At the r2SCAN+D3(BJ)-ATM level, C3H8ClNO4 [No. 14] (at 2 GPa) shows a volume per atom of 8.2 Å^3/atom. Experimentally, C3H8ClNO4 (P21/c) at ambient pressure has a volume of 9.71 Å³/atom (293 K, diffraction).
At the PBEsol level, Ti6Ga2C [No. 123] shows a volume per atom of 14.7 Å^3/atom.
At the PBEsol level, ordered Ba0.5Sr1.5Ca2Bi2S [No. 38] shows a volume per atom of 33.6 Å^3/atom.
At the EAM (force field) level, Ag5Au2 [I4/mmm] shows a volume per atom of 17.0 Å^3/atom.